Computed values

trigonal Nb3TeI7 (P3m1, trigonal) was studied in rev-vdW-DF2 (remark: doubtful), where its hole mass (harmonic mean over directions) equals 2.455 m_e.
Within PBEsol, AlVTa2O8 (I-4) (remark: doubtful) is found to have a hole mass (harmonic mean over directions) of 2.264 m_e.
cubic Pb2NbIrO6 (Fm-3m, cubic) was studied in HSE06 (remark: doubtful), where its hole mass (harmonic mean over directions) equals 1.641 m_e.
Within r²SCAN+D3(BJ), hexagonal Xe (P6_3/mmc, hexagonal) (pressurized to 2 GPa) is found to have a hole mass (harmonic mean over directions) of 1.077 m_e.
trigonal HfZr2Se6 (P-31c, trigonal) (+2% biaxial strain parallel to (0001)) was studied in rev-vdW-DF2 (remark: doubtful: the gap is so narrow that the bands may be inverted), where its hole mass (harmonic mean over directions) equals 0.436 m_e.
Cs2Ba2AsSb (P4mm) was studied in r2SCAN (remark: doubtful), where its hole mass (harmonic mean over directions) equals 1.591 m_e.
hexagonal WSe2 (P-6m2, hexagonal) (ε_biax = +3% in the (0001) plane, all other strains zero) was studied in TM, where its hole mass (harmonic mean over directions) equals 0.843 m_e. Experiment gives WSe2 (monolayer, P63/mmc) a hole mass of 0.45 m_e (monolayer, temperature dependence of Shubnikov-de Haas oscillation amplitude).
Within rVV10, triclinic C4H4Cl2 (P-1, triclinic) (pressurized to 6 GPa) is found to have a hole mass (harmonic mean over directions) of 1.511 m_e.